In₃AlP₄ [P-43m], under uniaxial strain of +1% in the [110] direction | DFT-PBEsol (remark: doubtful) | static dielectric constant 13.1
fluorite-type strontium chloride [Fm-3m] | DFT-PBEsol | static dielectric constant 7.8 [measured: static permittivity 9.19 (298 K)]
Ca₂SrF₆ [I4/mmm] | DFT-PBE | static dielectric constant 8.8
LuCsF₄ [R-3m], with the lattice vectors of RbLuF₄ | DFT-PBEsol | static dielectric constant 10.8
2H-aluminum phosphide | DFT-PBE | static dielectric constant 10.5 [measured: AlP (zincblende, F-43m): static permittivity 9.8 (298 K)]
HfZrO4 [P-4m2], +1.6% uniaxial strain along [110] | DFT-PBE | static dielectric constant 164.1 [measured: Hf0.5Zr0.5O2 (ferroelectric orthorhombic, Pca21): static permittivity 40 (film, 10 nm, C-V measurement)]
Mg4ZrSnO8 [F-43m] | DFT-PBEsol | static dielectric constant 9.7
Mg₂SSe [P-4m2] | DFT-PBE | static dielectric constant 7.0
aluminum antimonide (AlSb) [F-43m], ε_biax = +2.4% in the (111) plane, all other strains zero | DFT-PBEsol (remark: doubtful) | static dielectric constant 14.2 [measured: unstrained AlSb (F-43m): static permittivity 12.04]
InPS₄ [I-4], -0.75% (100) biaxial strain | DFT-PBEsol | static dielectric constant 9.7
YLuSi2O7 [C2] | DFT-PBEsol | static dielectric constant 9.1
Ba2HfZrO6 [P4/mmm] | DFT-PBEsol | static dielectric constant 53.4
YLuO₃ [P3m1] | DFT-PBEsol | static dielectric constant 19.0
Al₂YInN₄ [P-42m] | DFT-PBEsol | static dielectric constant 11.1
rutile GeO2 [P42/mnm], +1.6% uniaxial strain along [100] | DFT-PBEsol | static dielectric constant 14.3 [measured: unstrained GeO2 (P42/mnm): static permittivity 14.5 (single crystal, in the basal plane, infrared reflectance)]
Na₃Cl₂Br [Immm] | DFT-PBE | static dielectric constant 6.9
alpha-bismuth triborate | DFT-PBEsol | static dielectric constant 8.5 [measured: static permittivity 13.8 (α, single crystal, 298 K, eps33 component, constant stress, impedance method)]
Y2InN3 [P-3m1], at 15 GPa | PBE+D3(BJ)-ATM | static dielectric constant 33.3
B3 beryllium selenide, under uniaxial strain of +2% in the [110] direction | DFT-PBEsol | static dielectric constant 7.8
AlGa₂PAs₂ [P3m1], uniaxial strain ∥ [0001]: +2.4%, transverse dimensions constant | DFT-PBE (remark: doubtful) | static dielectric constant 14.4
aluminum sulfide (Al₂S₃) [Cc] | DFT-PBEsol | static dielectric constant 9.4
anti-CdCl2-type cesium oxide, +1.2% (0001) biaxial strain | DFT-r2SCAN | static dielectric constant 11.3
2H-aluminum nitride, +2% (0001) biaxial strain | DFT-PBEsol | static dielectric constant 9.0 [measured: unstrained AlN (P63mc): static permittivity 8.9]
aluminum tantalate (AlTaO₄) [I-4m2] | DFT-PBE | static dielectric constant 16.9